crystal	space group	system	method	calculated minimum direct band gap [eV]	lab value
SiGe	I-4m2	-	HSE06	1.204	-
SiPS₃	-	2D sheet	optB86b-vdW	1.716	-
ordered Mg₀.₂Cd₀.₈Se	I4̄m2	uniaxial [110] strain of +2%	PBEsol	0.769	-
InAlN2	P3m1	+1.5% uniaxial strain along [0001]	GW (G₀W₀@PBE)	1.618	Al0.5In0.5N (alloy, wurtzite, P63mc): optical gap 2.56 eV (film, sputtered on sapphire, degenerate n-type 10^20-10^21 cm-3, Burstein-Moss shifted)
Sr2MgWO6	Fm-3m	-	GLLB-SC	5.042	Sr2MgWO6 (I4/m): optical gap 3.6 eV (at room temperature, from the onset of optical absorption)
SrIn₂P₂	P6₃/mmc	-	LDA	0.196	-
silicon dioxide	P6₂22	+1% biaxial strain parallel to (0001)	PBE+D3(BJ)	5.950	unstrained SiO2 (P42/mnm): optical gap 8.75 eV (single crystal, 290 K, optical absorption threshold)
Al4Te2SeS	Pm	+1% biaxial strain in the (100) plane	TASK	2.415	-